First-principles data

Q: What does PBEsol give for Mg2SnSiN4 (I-4) (-3% (100) biaxial strain)?
A: The volume per atom is 11.8 A^3/atom.

Task: estimate the LDA result for h-BN (P63/mmc) (+1% uniaxial strain along [0001]).
Answer: volume per atom 8.8 A^3/atom
Measurements on unstrained BN (P63/mmc) find a volume of 9.04 Å³/atom (diffraction).